Computed values

* tetragonal RhHgPb4 in I422, #97: PET-OMAD-S (machine-learned potential) (remark: without LO-TO splitting) highest Γ-point phonon frequency 151 cm⁻¹
* brucite-type H2NiO2, -0.75% (0001) biaxial strain: rev-vdW-DF2 (remark: without LO-TO splitting) highest Γ-point phonon frequency 3597 cm⁻¹; vs measured: unstrained H2NiO2 (P-3m1): highest zone-centre phonon = 3639 cm⁻¹ (powder, 295 K, infrared absorption)
* rhombohedral InAlPSb in R3m, #160, +2% strain along [11-20], no Poisson relaxation: MACE-MPA-0+D3(BJ) (machine-learned potential) (remark: without LO-TO splitting) highest Γ-point phonon frequency 418 cm⁻¹
* InBN2 in P-4m2: PBE (remark: without LO-TO splitting) highest Γ-point phonon frequency 865 cm⁻¹
* hexagonal ZnSe in P63mc, #186, fixed ZnS cell: PBE (remark: without LO-TO splitting) highest Γ-point phonon frequency 277 cm⁻¹; vs measured: unstrained ZnSe (zinc blende, F-43m): highest zone-centre phonon = 205 cm⁻¹ (powder, 300 K, Raman scattering)
* GeSi5 in I-4m2: LDA (remark: without LO-TO splitting) highest Γ-point phonon frequency 498 cm⁻¹
* trigonal MgCd2PAs in P3m1, #156: PBE+D3(BJ) (remark: without LO-TO splitting) highest Γ-point phonon frequency 231 cm⁻¹
* rhombohedral AgLiCl2 in R-3m, #166, uniaxially strained by +0.5% along [0001]: PBE+D3 (remark: without LO-TO splitting) highest Γ-point phonon frequency 317 cm⁻¹